DFT results

Within PBEsol, rock-salt LaSe (Fm-3m) is found to have a Poisson's ratio (Hill) of 0.303, a longitudinal sound velocity vl (polycrystalline) of 4.345 km/s, a transverse sound velocity vt of the polycrystalline aggregate of 2.308 km/s and a Debye temperature (elastic) of 255.1 K. Experiment gives it a Debye temperature of 231 K (calorimetric, low-temperature specific heat).

TaCu (P4/nmm) was studied in PET-OMat-S (machine-learned potential), where its volume per atom equals 15.3 Å³/atom.